First-principles data

Within r2SCAN, WCl₅ in C2/m, No. 12 is found to have a theoretical energy gap of 0.41 eV.
Cr₃CsAs₃ in P2₁/m, No. 11 was studied in r2SCAN, where its maximum local magnetic moment equals 2.63 μ_B, its μ_0M equals 0.16 T, its magnitude of the spin polarization at the Fermi level equals 69 % and its energetic preference for ferromagnetism over the lowest-lying alternative ordering equals -141 meV per magnetic atom.
Within r2SCAN+rVV10, KTlCrCl4 in P21 is found to have a theoretical min. direct gap of 1.61 eV.
Within r2SCAN, rock salt CrS is found to have a density of 4.33 g/cc, a ΔE vs. competing phases of 2 meV atom⁻¹, an energy of cohesion of 4.11 eV atom⁻¹ and an electronic DOS g(E_F) of 0.38 per eV per atom. In experiments on CrS (monoclinic, C2/c), the density is 4.09 g/cm³ (theoretical density). In experiments on CrS (phase not stated), the cohesive energy is 824 kJ/mol (heats of formation).
Sr₃Ge₄O₅Se₆ in Cm, No. 8 was studied in r2SCAN, where its E_form equals -1.63 eV atom⁻¹.
Within PBE, Nb₅C₃Te₄ in P-3m1, No. 164 is found to have an E_form of -0.50 eV atom⁻¹.
NaIrSn4 in I4/mcm was studied in r2SCAN, where its E_form equals -0.18 eV atom⁻¹.
Within PBE, Ir₂ErSi in I4₁/amd, No. 141 (non-spin-polarized) is found to have a bulk modulus of 179 GPa.
Within r2SCAN, KAuSe2 in P4/mbm is found to have a density of 5.86 g/cc, a ΔE vs. competing phases of -51 meV atom⁻¹ and an energy of cohesion of 3.04 eV atom⁻¹.
Within HSE06, Nd2O3 in P-3m1 (remark: 4f levels left out) is found to have a theoretical min. direct gap of 5.66 eV. Experimentally, Nd2O3 (Ia-3) has an optical gap of 4.8 eV (give or take 0.1, at an unstated temperature, by spectroscopic ellipsometry, on an epitaxial film).
WMgPb₂O₆ in Cm, No. 8 was studied in r2SCAN+rVV10, where its average volume per atom equals 13.4 Å^3/atom. Experiment gives WMgPb2O6 (Pnma) a volume of 12.90 Å³/atom (diffraction).
Within r2SCAN+rVV10, CsClO₃ in R3m, No. 160 is found to have a density of 3.85 g/cc, a ΔE vs. competing phases of 75 meV atom⁻¹ and an energy of cohesion of 3.03 eV atom⁻¹. Experiment gives it a density of 3.57 g/cm³ (hexagonal, 298 K).
Within the Hubbard-I limit (on PBEsol, with multiplets scaled to measurement), SnPb₂Sm in P4/mmm, No. 123 is found to have a Hubbard-I f-ion valence of 3 and a Hubbard-I excitation energy for fⁿ → fⁿ⁺¹ + valence-band hole of 0.4 eV.
Ta₃Cl₇ in Cmce, No. 64 was studied in HSE06, where its theoretical min. direct gap equals 1.83 eV.
PtXeF₆ in P-1, No. 2 was studied in r2SCAN, where its density equals 4.94 g/cc, its ΔE vs. competing phases equals 15 meV atom⁻¹, its energy of cohesion equals 2.48 eV atom⁻¹ and its electronic DOS g(E_F) equals 0.64 per eV per atom.
Within r2SCAN+D4, NbHfI₆ in P-62m, No. 189 is found to have an average volume per atom of 38.5 Å^3/atom.